crystal & space group & system & method & remark & result & experiment \\
\hline
OsKCs2O6 & Fmm2, No. 42 & - & HSE06 & - & calculated direct band gap 2.89 eV; ρ 5.15 g cm⁻³ & - \\
Mn2BaN2 & Pnma, No. 62 & - & HSE06 & - & calculated direct band gap 1.36 eV & - \\
SnPbRb2 & C2/c, No. 15 & - & HSE06 & - & calculated direct band gap 1.23 eV & - \\
MoFe2O6 & P2/c, No. 13 & - & r2SCAN+U & - & calculated direct band gap 2.43 eV & - \\
Li2PtH6 & Fm-3m & - & HSE06 & - & calculated direct band gap 5.64 eV & - \\
HfFe2Se4 & P-1, No. 2 & - & r2SCAN+rVV10 & - & calculated direct band gap 0.40 eV & - \\
InS & C2/m & - & r2SCAN+rVV10 & - & calculated direct band gap 1.28 eV & InS (Pnnm): smallest direct gap 2.45 eV (single crystal, 290 K, electroreflectance) \\
Sn2Al2CuP5 & P2_12_12, No. 18 & - & r2SCAN+rVV10 & - & calculated direct band gap 0.90 eV & - \\
Tc2LaKO6 & Cmmm, No. 65 & - & HSE06 & - & calculated direct band gap 2.90 eV; ρ 6.34 g cm⁻³; formation energy ΔE_cp relative to the most competing phases -54 meV atom⁻¹ & - \\
CaLaScHfO6 & P21 & - & HSE06 & - & calculated direct band gap 6.10 eV & - \\
Ge2NbO6 & C2/c, No. 15 & - & r2SCAN & - & calculated direct band gap 2.33 eV & - \\
1T-zirconium disulphide & - & - & HSE06 & - & calculated direct band gap 2.39 eV & - \\
tricalcium diphosphide & Pnma, No. 62 & - & r2SCAN & - & calculated direct band gap 1.56 eV & - \\
AcS2 & P4/mbm, No. 127 & - & HSE06 & - & calculated direct band gap 1.54 eV & - \\
LaGeO6P & P2_1, No. 4 & - & r2SCAN+rVV10 & - & calculated direct band gap 4.80 eV & - \\
VAlFeO5 & C2/c, No. 15 & - & r2SCAN+U & - & calculated direct band gap 0.97 eV & - \\
VGa3O7 & C2, No. 5 & - & r2SCAN & - & calculated direct band gap 3.42 eV & - \\
MgBaTe2 & I-42d, No. 122 & - & HSE06 & - & calculated direct band gap 2.58 eV; calculated energy gap including spin-orbit interaction 2.46 eV; ρ 4.60 g cm⁻³; formation energy ΔE_cp relative to the most competing phases 118 meV atom⁻¹ & - \\
bismuth indate & R3c, No. 161 & - & HSE06 & - & calculated direct band gap 4.44 eV & - \\
PbHgCs2 & Cmcm, No. 63 & - & HSEsol & - & calculated direct band gap 0.63 eV; calculated energy gap including spin-orbit interaction 0.70 eV; ρ 6.10 g cm⁻³; formation energy ΔE_cp relative to the most competing phases -18 meV atom⁻¹ & - \\
AlGaGeO5 & P-1, No. 2 & no spin & r2SCAN+U & - & calculated direct band gap 4.13 eV & - \\
MnNdAsTe & Pmmn, No. 59 & - & HSE06 & 4f levels left out & calculated direct band gap 0.62 eV; calculated energy gap including spin-orbit interaction 0.47 eV & - \\
nickelous fluoride & Pbcn, No. 60 & - & HSE06 & - & calculated direct band gap 6.18 eV & NiF2 (P42/mnm): band gap 9.0 eV \\
MgScHfTiO6 & R3 & - & HSE06 & - & calculated direct band gap 2.70 eV & - \\
Hf3SiO8 & I-42m, No. 121 & - & HSE06 & - & calculated direct band gap 6.57 eV & - \\
Ti3SiO6 & Pbcm, No. 57 & - & r2SCAN+U & - & calculated direct band gap 1.13 eV & - \\
SbO2F & P2_1/c, No. 14 & - & HSE06 & - & calculated direct band gap 3.22 eV & - \\
CuInSiSe4 & I-4 & - & HSE06 & - & calculated direct band gap 2.15 eV & - \\
SiTe4 & P-4, No. 81 & - & HSE06 & - & calculated direct band gap 1.03 eV & - \\
ScGeO2(BO3) & Pnnm & - & r2SCAN & - & calculated direct band gap 4.35 eV & - \\
β-diiron trioxide & - & - & r2SCAN+U & - & calculated direct band gap 2.12 eV & Fe2O3 (corundum, R-3c): smallest direct gap 2.58 eV (photoelectrochemical spectral response) \\
pseudowollastonite-type barium metagermanate & - & - & HSE06 & - & calculated direct band gap 5.47 eV; ρ 4.67 g cm⁻³; formation energy ΔE_cp relative to the most competing phases -57 meV atom⁻¹ & BaGeO3 (hexagonal): density 4.73 g/cm³ \\